## InLiO (#123)
PBE results
V/N: 13.9 Å³/atom

## Y3TlZnP4 (P-43m)
PBE results
V/N: 30.3 Å³/atom

## Re3B (#63), at a pressure of 12 GPa
PET-OMAD-S (machine-learned potential) results
V/N: 11.8 Å³/atom
measured: Re3B (Cmcm) at ambient pressure: volume = 12.21 Å³/atom (diffraction)

## Pb3Zr2O7 (#139), at a pressure of 3 GPa
MACE-MPA-0 (machine-learned potential) results
V/N: 15.3 Å³/atom

## K2SbNbO6 (P4/mmm)
PBEsol results
V/N: 12.6 Å³/atom

## CdHgSnSe4 (I-4)
PBE results
V/N: 30.2 Å³/atom

## MoVSeTe3 (P3m1)
rev-vdW-DF2 results
V/N: 24.0 Å³/atom

## NbCrN2 (#156)
PBE results
V/N: 12.0 Å³/atom